Simulation summary

[HSE06 hybrid DFT] LuIrAl in P-62m: computed electronic band gap = 0.0 eV
[r2SCAN meta-GGA] Hf3ZrO2Te2 in P3m1: computed electronic band gap = 0.0 eV
[HSE06 hybrid DFT] ZrWNbC3 in P3m1: computed electronic band gap = 0.0 eV
[r2SCAN meta-GGA] BaHg2P2 in P-3m1, in the RaHg2P2 lattice: computed electronic band gap = 0.0 eV
[HSE06+D3] CH7N7O4 in Pc, external pressure of 3 GPa: computed electronic band gap = 3.3 eV
[r2SCAN meta-GGA] ZrPd2Ge3 in I4/mmm: computed electronic band gap = 0.0 eV
[DFT (PBEsol)] inverse Heusler Fe2CoSi, +1% isotropic strain within the (001) plane: computed electronic band gap = 0.0 eV
[HSE06 hybrid DFT] AgMnZnAsTe4 in I-4: computed electronic band gap = 1.1 eV
[r2SCAN meta-GGA] Sc2GeTe in P3m1, P3m1 ordering, 25% unlike pairs: computed electronic band gap = 0.0 eV
[DD-PBE0] Rb2NaTa3O9 in P-3m1, in the K2NaTa3O9 lattice: computed electronic band gap = 3.7 eV
[DFT (PBEsol)] Pt5NiZn4 in P4/mmm: computed electronic band gap = 0.0 eV
[r2SCAN0] cadmium sulfide (CdS) in P3m1: computed electronic band gap = 3.1 eV; vs measured: CdS (P63mc): band gap = 2.42 eV (bulk)
[AM05] K4Cd4As2BiSb in I4mm, -3.6% (110) biaxial strain, out-of-plane dimension fixed (remark: doubtful: the gap is so narrow that the bands may be crossed or inverted): computed electronic band gap = 0.1 eV
[HSE06 hybrid DFT] Hf4ZrVN4 in Cm: computed electronic band gap = 0.0 eV
[MS-B86bl] NbV2Se4Te2 in P3m1, ferromagnetic configuration: computed electronic band gap = 0.0 eV
[HISS] ordered RuSi0.5Ge0.5 in P21: computed electronic band gap = 0.9 eV; vs measured: RuSi0.5Ge0.5 (alloy, P213): band gap = 0.2 eV (electrical transport)